First-principles data

Pb5S2Se2Te (I4mm) by PET-MAD-S 1.6 (machine-learned potential) (remark: without LO-TO splitting) → highest-frequency Γ mode without LO–TO splitting 212 1/cm
ordered Sn₀.₂₅Si₀.₂₅Ge₀.₅ (I4̄2d), biaxial ε_∥ = -3%, (001) plane by PET-MAD-S 1.6 (machine-learned potential) (remark: without LO-TO splitting) → highest-frequency Γ mode without LO–TO splitting 406 1/cm
Mn₂FeSb (F4̄3m) by MACE-MPA-0 (machine-learned potential) (remark: without LO-TO splitting) → highest-frequency Γ mode without LO–TO splitting 202 1/cm
neighborite (sodium magnesium fluoride), (001) plane strained biaxially by +2.25%, remaining dimensions unchanged by r2SCAN meta-GGA (remark: without LO-TO splitting) → highest-frequency Γ mode without LO–TO splitting 476 1/cm
D022 tantalum trialuminide by PET-OMAD-S (machine-learned potential) (remark: without LO-TO splitting) → highest-frequency Γ mode without LO–TO splitting 340 1/cm
SrPbH₄ (P6̄m2) by PET-OMat-S (machine-learned potential) (remark: without LO-TO splitting) → highest-frequency Γ mode without LO–TO splitting 1086 1/cm
Ni₃Ag₃Sn₂ (Pmm2) by PET-OMat-S (machine-learned potential) (remark: without LO-TO splitting) → highest-frequency Γ mode without LO–TO splitting 199 1/cm
Ba₂SrTi₃O₉ (Cm) by rigid-ion Morse (force field) (remark: doubtful; without LO-TO splitting) → highest-frequency Γ mode without LO–TO splitting 694 1/cm
ZrSiC₂ (P3m1) by PET-OMat-S (machine-learned potential) (remark: without LO-TO splitting) → highest-frequency Γ mode without LO–TO splitting 811 1/cm
strontium subnitride (Sr₂N) (R3̄m), [0001] axis strained uniaxially by +2.4% by DFT (PBEsol) (remark: without LO-TO splitting) → highest-frequency Γ mode without LO–TO splitting 357 1/cm
CdZn₂Te₃ (I4̄m2), +3% shear deformation between [001] and [110] by Stillinger-Weber (force field) (remark: without LO-TO splitting) → highest-frequency Γ mode without LO–TO splitting 270 1/cm
zinc-blende ZnS (F4̄3m), [001] axis strained uniaxially by -0.8% by Stillinger-Weber (force field) (remark: without LO-TO splitting) → highest-frequency Γ mode without LO–TO splitting 475 1/cm [experiment: unstrained ZnS (F-43m): highest zone-centre phonon 278 cm⁻¹ (at 16 K, by Raman scattering)]
Cd3Al2SiO8 (Cm) by SevenNet-0 (machine-learned potential) (remark: without LO-TO splitting) → highest-frequency Γ mode without LO–TO splitting 764 1/cm
LuCuNBr (P3m1), in the unit cell of LuCuNI by DFT (PBE) (remark: without LO-TO splitting) → highest-frequency Γ mode without LO–TO splitting 558 1/cm
Zr₂HfO₆ (P3̄m1), at 2.5 GPa by DFT (PBE) (remark: without LO-TO splitting) → highest-frequency Γ mode without LO–TO splitting 603 1/cm
clinocervantite (antimony(III,V) oxide), [100] axis strained uniaxially by +3% by PBE+D4 (remark: without LO-TO splitting) → highest-frequency Γ mode without LO–TO splitting 686 1/cm